{"compound": "A15 AuNb3", "method": "PET-OMAD-S (machine-learned potential)", "volume [Å³ per atom]": 17.3, "lab value": "volume 17.56 Å³/atom (diffraction)"}
{"compound": "FeCoPtNi", "space_group": "Pmmm", "method": "EAM (force field)", "volume [Å³ per atom]": 11.7}